compound	symmetry	system	measured	functional	remark	volume [Å^3/atom]
BaSr5SSe3Te2	Cm, No. 8	-2.4% uniaxial strain along [100]	-	r2SCAN+D4	-	32.6
wurtzite magnesium telluride	P63mc, No. 186	-	volume 33.00 Å³/atom (diffraction)	PBEsol+D3(BJ)	-	32.8
Li3Ti3Ir3Sn2Si	Imm2, No. 44	-	-	AM05	-	14.5
BaSrHf2O6	Imm2	-	-	HSE	-	14.1
cadmium zinc tungsten oxide CdZn3W4O16	P2, No. 3	-	-	r²SCAN	-	11.4
MgH4O2Cl2	C2/m, No. 12	-	volume 12.65 Å³/atom (298 K, diffraction)	OFR2	-	12.0
Sc3Se2S	Immm	+1% uniaxial strain along [001]	-	r²SCAN	-	19.6
ZrTiSi	I4/mmm	-	-	MACE-MPA-0 (machine-learned potential)	-	17.7
niobium aluminum carbide Nb3AlC	Pm-3m, No. 221	-	-	PET-OMat-S (machine-learned potential)	-	16.0
GeTiO4	C2221, No. 20	-	-	SevenNet-l3i5 (machine-learned potential)	-	21.6
magnesium scandium selenide MgScSe2	R-3m, No. 166	-	-	DFT-LDA	-	19.4
Sr2CuInO3S	P4/nmm, No. 129	-0.8% biaxial strain in the (001) plane	-	SevenNet-0 (machine-learned potential)	-	16.6
intermetallic Ir2Ag	I4/mmm, No. 139	-	-	r2SCAN+SOC	-	15.3
TiPdGe	F-43m	-	TiPdGe (P-62m): volume 15.52 Å³/atom (293 K, diffraction)	vdW-DF2	-	19.2
CdGa2Se3Te	P1, No. 1	-	-	GGA-PBEsol	-	26.8
intermetallic HfZr2Cu	P4/mmm, No. 123	-	-	r²SCAN	-	20.0
aluminum antimonide	P42/mnm, No. 136	-1% uniaxial strain along [110]	unstrained AlSb (F-43m): volume 28.86 Å³/atom (diffraction)	SCAN+rVV10	-	30.6
tungsten sulfide W2S	P4/nmm, No. 129	-	-	HSE06+D3(BJ)	-	15.2
intermetallic WAl5	R-3c, No. 167	-	-	EAM (force field)	-	16.9
Cs2AgSbCl6 double perovskite	Fm-3m	-	volume 30.32 Å³/atom (213 K, diffraction)	MACE-MPA-0 (machine-learned potential)	-	32.4
ruthenium aluminum germanide Ru4Al3Ge	Pmmm, No. 47	-	-	SCAN+rVV10	-	13.0
Hf2CN4	P-3m1, No. 164	-	-	r²SCAN	-	12.2
Nb2B	R3m	-	-	r²SCAN	-	14.2
Ag2HgSnS3Se	Cm, No. 8	-2% uniaxial strain along [010]	-	AM05	-	24.8
Ba2C	P4/nmm	-	-	GGA-PBEsol	-	45.0
chromium silver sulfide CrAg3S4	P-43m, No. 215	-	-	HSE	doubtful	28.4
chalcopyrite CdGeP2	I-42d	+1% biaxial strain in the (001) plane	unstrained CdGeP2 (I-42d): volume 22.15 Å³/atom (diffraction)	PET-OMat-S (machine-learned potential)	-	23.3
francium sodium bromide Fr2Na3Br5	C2/m, No. 12	-	-	r²SCAN	-	36.3
barium lead tungsten oxide BaPbW2O6	Fm-3m, No. 225	-	-	r2SCAN+rVV10	-	12.9
beryllium selenide	P42/mnm, No. 136	-	-	GFN1-xTB (tight binding)	-	17.9
intermetallic YScAuAg	F-43m, No. 216	-	-	PET-OMat-S (machine-learned potential)	-	21.8
indium gallium nitride In3GaN4	P3m1, No. 156	-	-	GFN1-xTB (tight binding)	-	16.1